Computed values

Formula	Space group	Case	Functional	Result	measured
TiCl2Br2	P2/c	-	rev-vdW-DF2	volume 27 Å³/atom	-
CZr2	#164	-	RPA@r²SCAN	formation energy per atom -0.7 eV/atom	-
GeSe2	#122	-	r²SCAN+D3(BJ)	median ħω of optical transitions 5.027 eV	-
LaRhBN	P4/nmm	-	DFT (PBEsol)	volume 14 Å³/atom	-
Fe3MnNiPd	#6	-	HSE12	density of electronic states g(E) within roughly 0.4 eV on either side of the Fermi level 0.237 states/eV per atom; near-EF spin polarization -23.91 %; largest local spin magnetic moment μ_spin 3.865 μ_B	-
AlScZr	#156	(2,2) superlattice	MACE-MPA-0 (machine-learned potential)	compression modulus 81 GPa	-
IrO3Sr	#63	-	HSE06 hybrid DFT	theoretical electronic band gap 0.0 eV	IrO3Sr (Pnma): band gap = 0 eV (a metal, no gap)
Zr2Mn2GaGeC2	P3m1	2 + 2 superlattice	PET-OMat-S (machine-learned potential)	volume 14 Å³/atom	-